Calculated properties

Bi$_2$O$_2$S$_3$Sr$_2$ (C2/m, monoclinic), selenium incorporated on the oxygen sublattice, 1 in 6 | LDA | calculated largest energy gap near the Fermi level: 1.561 eV | calculated energy separation between the highest filled and lowest empty states: 1.561 eV
Li2BaCaP2 (P-3m1), Sr substituting for Ba, 1 in 4 | rSCAN | calculated largest energy gap near the Fermi level: 1.095 eV | calculated energy separation between the highest filled and lowest empty states: 1.095 eV
Cl$_2$CsCu$_2$I (P2$_1$/m, monoclinic), neutral chlorine self-interstitial, 24-atom cell | HSE | calculated largest energy gap near the Fermi level: 2.603 eV | calculated energy separation between the highest filled and lowest empty states: 0.371 eV | total magnetic moment per cell: 1 Bohr magnetons | largest local spin magnetic moment μ$_{spin}$: 0.314 Bohr magnetons
Zn2Si2As3Sb (C2) | RS-DDH | calculated largest energy gap near the Fermi level: 1.091 eV | calculated energy separation between the highest filled and lowest empty states: 1.091 eV
ZrS3 (P21/m), Mg substituting for Zr, 1 in 8 | r²SCAN+D3(BJ)-ATM | calculated largest energy gap near the Fermi level: 0.944 eV | calculated energy separation between the highest filled and lowest empty states: 0.446 eV; vs experimental value: undoped ZrS3 (P21/m): optical gap 2.0 eV (rounded literature value)
AgInGeS₄ (I4̄, tetragonal), substitutional Se on the S site, 1-in-20 replacement | LDA | calculated largest energy gap near the Fermi level: 1.269 eV | calculated energy separation between the highest filled and lowest empty states: 1.269 eV
AlNbO4 (P2), Ta substituting for Nb (site 2 of 2), 16.7% Ta | r²SCAN+D3(BJ) | calculated largest energy gap near the Fermi level: 3.884 eV | calculated energy separation between the highest filled and lowest empty states: 3.884 eV
AuHgKS$_2$ (P$\bar{1}$, triclinic), neutral interstitial argon, 30-atom cell | GGA-PBEsol | calculated largest energy gap near the Fermi level: 1.652 eV | calculated energy separation between the highest filled and lowest empty states: 1.652 eV
ZrGeO4 (I41/a), Zn substituting for Zr, 1 in 8 | HSEsol | calculated largest energy gap near the Fermi level: 4.878 eV | calculated energy separation between the highest filled and lowest empty states: 0.100 eV | total magnetic moment per cell: 2 Bohr magnetons | largest local spin magnetic moment μ$_{spin}$: 0.246 Bohr magnetons
ordered Cd$_{0.25}$Zn$_{0.75}$O (P2$_1$, monoclinic), arsenic incorporated on the oxygen sublattice (site 1 of 4), 1 in 16 | r²SCAN | calculated largest energy gap near the Fermi level: 0.284 eV | calculated energy separation between the highest filled and lowest empty states: 0.177 eV; vs experimental value: Cd0.25Zn0.75O (alloy, P63mc): band gap 2.46 eV (film, near-band-edge luminescence)
Pb$_5$S$_2$SeTe$_2$ (Imm2, orthorhombic), bromine incorporated on the sulfur sublattice (site 1 of 2), 10% Br | HSE (remark: doubtful: the cells may differ in a second way, such as a distortion that only some of them made, so their differences needn't come from the stated change) | calculated largest energy gap near the Fermi level: 0.859 eV
AsRhZr (F$\bar{4}$3m, cubic), neutral arsenic vacancy, 24-atom cell | HSE | calculated largest energy gap near the Fermi level: 0.567 eV | calculated energy separation between the highest filled and lowest empty states: 0.000 eV
orthorhombic perovskite GaO$_3$Y | HSE | calculated largest energy gap near the Fermi level: 5.831 eV | calculated energy separation between the highest filled and lowest empty states: 5.831 eV
CuIn$_2$LiSe$_4$ (I$\bar{4}$2m, tetragonal), tin incorporated on the indium sublattice, 1 in 8 | HSE | calculated largest energy gap near the Fermi level: 0.773 eV | calculated energy separation between the highest filled and lowest empty states: 0.000 eV; vs experimental value: undoped CuIn2LiSe4 (alloy, I-42d): band gap 1.5 eV
Cl$_3$MoN (P$\bar{1}$, triclinic) | B3LYP | calculated largest energy gap near the Fermi level: 3.032 eV | calculated energy separation between the highest filled and lowest empty states: 3.032 eV
SnPtS3Se (C2/m) | vdW-DF-cx | calculated largest energy gap near the Fermi level: 0.677 eV | calculated energy separation between the highest filled and lowest empty states: 0.677 eV
BiIn$_2$SbTe$_6$, neutral tellurium vacancy (site 5 of 6) in a sheet, 20-atom cell | HSE03 | calculated largest energy gap near the Fermi level: 0.523 eV | calculated energy separation between the highest filled and lowest empty states: 0.523 eV
La3SbO3 (C2/m) | TM | calculated largest energy gap near the Fermi level: 0.711 eV | calculated energy separation between the highest filled and lowest empty states: 0.711 eV
tavorite-type FFeO$_4$S (C2/c, monoclinic) | DD-RSH-CAM (remark: not the ground state) | calculated largest energy gap near the Fermi level: 6.072 eV | calculated energy separation between the highest filled and lowest empty states: 6.072 eV | largest local spin magnetic moment μ$_{spin}$: 4.533 Bohr magnetons; vs experimental value: ordered moment 4.32 μB (for Fe, at 2 K, by neutron diffraction)
GaIn$_2$N$_8$Sc$_5$ (Cm, monoclinic) | PBE0 | calculated largest energy gap near the Fermi level: 3.023 eV | calculated energy separation between the highest filled and lowest empty states: 3.023 eV
M-fergusonite LuNbO$_4$ | HSE | calculated largest energy gap near the Fermi level: 5.148 eV | calculated energy separation between the highest filled and lowest empty states: 5.148 eV
BrCrSe (P3m1, trigonal), neutral chromium vacancy, 27-atom cell | HSE (remark: doubtful) | calculated largest energy gap near the Fermi level: 0.471 eV | calculated energy separation between the highest filled and lowest empty states: 0.471 eV | total magnetic moment per cell: 21 Bohr magnetons | largest local spin magnetic moment μ$_{spin}$: 3.212 Bohr magnetons
Ruddlesden-Popper Ba2SnO4 (I4/mmm), Y substituting for Ba, 1 in 10 | HSE (remark: doubtful: a missing or small moment may come from starting with too little spin, or none) | calculated largest energy gap near the Fermi level: 3.425 eV | calculated energy separation between the highest filled and lowest empty states: 0.000 eV
CsNiBr3 (P63/mmc) | HSE | calculated largest energy gap near the Fermi level: 3.373 eV | calculated energy separation between the highest filled and lowest empty states: 3.373 eV | largest local spin magnetic moment μ$_{spin}$: 1.611 Bohr magnetons
PtSSe, antimony incorporated on the selenium sublattice (site 2 of 3) in a sheet, 1 in 9 | HSE | calculated largest energy gap near the Fermi level: 1.285 eV | calculated energy separation between the highest filled and lowest empty states: 0.000 eV
scheelite-type CaMoO$_4$ (I4$_1$/a, tetragonal), gallium incorporated on the molybdenum sublattice, 1 in 4 | B3PW91 | calculated largest energy gap near the Fermi level: 2.483 eV | calculated energy separation between the highest filled and lowest empty states: 0.000 eV | total magnetic moment per cell: 3 Bohr magnetons | largest local spin magnetic moment μ$_{spin}$: 0.622 Bohr magnetons; vs experimental value: undoped CaMoO4 (I41/a): band gap 3.87 eV (powder, optical band gap)
K2NaInAs2 (C2/c), P substituting for As, 1 in 8 | evGW@r²SCAN | calculated largest energy gap near the Fermi level: 1.229 eV | calculated energy separation between the highest filled and lowest empty states: 1.229 eV
SnSi11 (P31m) | HSEsol | calculated largest energy gap near the Fermi level: 0.808 eV | calculated energy separation between the highest filled and lowest empty states: 0.808 eV
AsCa$_2$CdSb (Cmc2$_1$, orthorhombic) | r²SCAN+D3(BJ) | calculated largest energy gap near the Fermi level: 1.166 eV | calculated energy separation between the highest filled and lowest empty states: 1.166 eV
LaP$_2$ (Cc, monoclinic), strontium incorporated on the lanthanum sublattice (site 3 of 4), 1 in 8 | GGA-PBEsol | calculated largest energy gap near the Fermi level: 0.497 eV | calculated energy separation between the highest filled and lowest empty states: 0.000 eV
Cd$_3$PbS$_4$ (Cm, monoclinic), selenium incorporated on the sulfur sublattice (next to 3 Cd), 1 in 16 | DD-r²SCANH | calculated largest energy gap near the Fermi level: 2.476 eV | calculated energy separation between the highest filled and lowest empty states: 2.476 eV
Ga$_3$N$_2$P (Cm, monoclinic) | HSE | calculated largest energy gap near the Fermi level: 1.042 eV | calculated energy separation between the highest filled and lowest empty states: 1.042 eV